Simulation summary

| Crystal | Space group | System | Method | Result | lab value |
|---|---|---|---|---|---|
| CrAl3 | I4/mmm | compare: mixture | RPBE against the same mixture relaxed again | energy in RPBE above the mixture of its competing phases -57 meV per atom | - |
| Ruddlesden–Popper Ti$_{2}$Sr$_{3}$O$_{7}$ | I4/mmm, No. 139 | - | hybrid DFT (HSE06) | computed band gap 3.4 eV | band gap 3.14 eV (powder, UV-visible diffuse reflectance) |
| NiPbF$_{6}$ | R$\bar{3}$, No. 148 | - | DFT (r2SCAN) | bulk modulus 32 GPa | - |
| K$_{6}$Si$_{2}$OS$_{6}$ | P2$_{1}$/c, No. 14 | - | diffusion Monte Carlo on cohesion (with LDA's fixed nodes, against r²SCAN) | correction by diffusion Monte Carlo to the cohesive energy 0.02 eV per atom | - |
| tuite (Ca$_{3}$P$_{2}$O$_{8}$) | - | - | AFQMC on the volume (with the RPA's size correction) | volume by AFQMC 11.39 Å³ per atom; correction by AFQMC to the volume 0.0 %; bulk modulus by AFQMC 114 GPa | volume 11.42 Å³/atom (diffraction), bulk modulus 100.2 GPa (powder, 300 K, synchrotron XRD in diamond-anvil cell to 40 GPa) |
| Ni$_{4}$CaP$_{3}$ | Pnma, No. 62 | - | DFT (r2SCAN) | net moment 0.0 μB per atom | - |
| In$_{2}$Rb$_{2}$As$_{2}$O | P6$_{3}$/mmc, No. 194 | - | r²SCAN with spin-orbit coupling | inversion energy by r2SCAN (negative if inverted) 0.27 eV | - |
| (001)-oriented B11 AgTi surface | P4/nmm, No. 129 | - | DFT (r2SCAN) | work function 3.6 eV | - |
| Fe$_{7}$Hf$_{2}$ | C2/m, No. 12 | - | DFT (r2SCAN) | density 10.07 g/cm³; energy above competing phases 32 meV/atom; cohesive energy 5.18 eV/atom; states at Fermi level 0.54 per eV per atom | - |
| (100)-oriented AlZrAu$_{2}$ surface | Pmmn, No. 59 | - | DFT (r2SCAN) | surface energy 1.4 J/m² | - |
| BeLu$_{2}$Si | P2$_{1}$/m, No. 11 | NM calculation | DFT (r2SCAN) | density 8.21 g/cm³; cohesive energy 4.79 eV/atom; states at Fermi level 0.691 per eV per atom | - |
| Cr$_{2}$Ti$_{4}$Ge$_{5}$ | Ibam, No. 72 | - | DFT (r2SCAN) | density 6.57 g/cm³; energy above competing phases -9 meV/atom; cohesive energy 4.59 eV/atom; states at Fermi level 0.59 per eV per atom | - |
| VNiO$_{4}$ | C2/c, No. 15 | - | hybrid DFT (HSE06) | energy of formation -1.8 eV per atom | - |
| (311)-oriented In$_{2}$GeI$_{8}$ surface | C2/m, No. 12 | - | r²SCAN+rVV10 | surface energy 0.1 J/m² | - |
| Al$_{2}$Fe$_{3}$B$_{2}$ | Cmmm, No. 65 | NM calculation | DFT (r2SCAN) | computed band gap 0.0 eV | - |
| IrRuCa$_{2}$O$_{6}$ | C2/m, No. 12 | double counting: fixed, bands: pbesol, kelvin: 600 | PBEsol+DMFT at 600 K with a fixed double counting, paramagnetic | paramagnet's gap by DMFT 0.0 eV; paramagnet's largest lasting local moment along one axis by DMFT 1.13 μB; largest instantaneous local moment along one axis by DMFT 1.768 μB | - |